Within r2SCAN meta-GGA, ScFe₄B₂ [Cmmm, no. 65] is found to have a shear elastic modulus of 87.5 GPa, an elastic modulus of 223 GPa, a Poisson coefficient of 0.28, a density of 6.37 g/cm3, a bulk modulus of elasticity of 163 GPa and a Ranganathan–Ostoja-Starzewski anisotropy index of 3.9. Within r²SCAN+rVV10 shifted to the HSE06 gap, AgCdBr3 [P21/m] is found to have a refractive index along the b axis at 589 nm of 2.13, a refractive index at 589 nm in a direction 32° from the a axis of 2.14 and a n (λ = 589 nm, E at 43° to c) of 2.17. Ni₂V₄O₉ [Cc, no. 9] was studied in r²SCAN+U, where its V–O nearest-neighbor distance equals 1.78 Å and its Ni–O nearest-neighbor distance equals 2.00 Å. Rb₂BaPa₂O₇ [I4/mmm, no. 139] was studied in r2SCAN meta-GGA, where its energy above hull (E_hull) equals 0.0 meV per atom, its atomization energy per atom equals 6.31 eV per atom, its density equals 6.52 g/cm3 and its DFT+SOC formation energy equals -3.314 eV per atom. YSc₅Zn₆ [Immm, no. 71] was studied in r2SCAN meta-GGA, where its ⟨V_Bader⟩(Y) equals 16.6 Å^3, its ⟨V_Bader⟩(Sc) equals 12.5 Å^3 and its ⟨V_Bader⟩(Zn) equals 25.1 Å^3. CaHf2P3 [P-3m1] was studied in r2SCAN meta-GGA, where its magnitude of CQ(Hf) equals 202 MHz and its position of the highest-frequency peak in the hafnium NQR spectrum equals 43.3 MHz. Within r2SCAN meta-GGA, NbRh2Ir [P4/mmm] is found to have a ⟨V_Bader⟩(Nb) of 11.6 Å^3, a ⟨V_Bader⟩(Rh) of 14.8 Å^3 and a ⟨V_Bader⟩(Ir) of 17.1 Å^3. Within r²SCAN+rVV10, BaAgAuSb2 [P4/nmm] is found to have an occupation n_5s per Sb atom of 1.8, a Sb 5s-band center vs. EF (occupied states) of -9.40 eV, an occupation n_5p per Sb atom of 4.0 and a Sb 5p-band center vs. EF (occupied states) of -2.96 eV. In₃CrO₆ [P2₁/c, no. 14] was studied in r²SCAN+U, where its density of states effective mass for electrons equals 0.27 m₀, its effective conduction band density of states (300 K) equals 3.4e+18 cm^-3, its ΔE to next CB (same spin) equals 1.72 eV, its hole effective mass equals 5.0 m₀, its hole DOS effective mass equals 4.7 m₀ and its hole effective density of states (Nv) at 300 K equals 2.6e+20 cm^-3. Within r²SCAN+U+rVV10, CsCuMnBr6 [P1] is found to have an effective mass of electrons at an angle of 10° to the crystallographic b axis of 7.8 m₀, an effective electron mass at 17° to the a* axis of 16 m₀ and a me* at 9° from the ab-plane normal of 50 m₀. Within r2SCAN meta-GGA, TaCu2Au3 [P4/mmm] is found to have a calculated Eg of 0.00 eV. InBr [Cmcm] was studied in HSE06 hybrid DFT, where its calculated direct gap Eg^dir equals 1.68 eV and its calculated Eg^SOC equals 1.18 eV. In the lab, it shows a smallest direct gap of 2.33 eV (2 K, polarised reflection) and a band gap of 2.13 eV (an indirect exciton gap, at 2 K, by wavelength-modulated absorption, on a single crystal).